{"formula": "C4H4GaI3N2", "sg": "P-1", "xc": "rVV10", "atomic volume [A^3/atom]": 19.1, "observed": "volume = 19.56 Å³/atom (123 K, diffraction)"}
{"formula": "Y2CoPt", "sg": "P4/mmm", "xc": "LDA", "density of electronic states g(E) within roughly 0.2 eV on either side of the Fermi level [states/eV per atom]": 0.621, "average Fermi velocity [10⁵ m/s]": 4.706, "near-EF spin polarization [%]": -7.56, "maximum site-projected spin moment [μ_B]": 0.202}
{"formula": "MgAl2GeO6", "sg": "R3, no. 146", "xc": "DD-PBE0", "calculated E_gap [eV]": 7.56}
{"formula": "Ti5Fe4Ir", "sg": "P4/mmm, no. 123", "xc": "r2SCAN", "remark": "doubtful", "formation energy from the elements [eV/atom]": -0.40}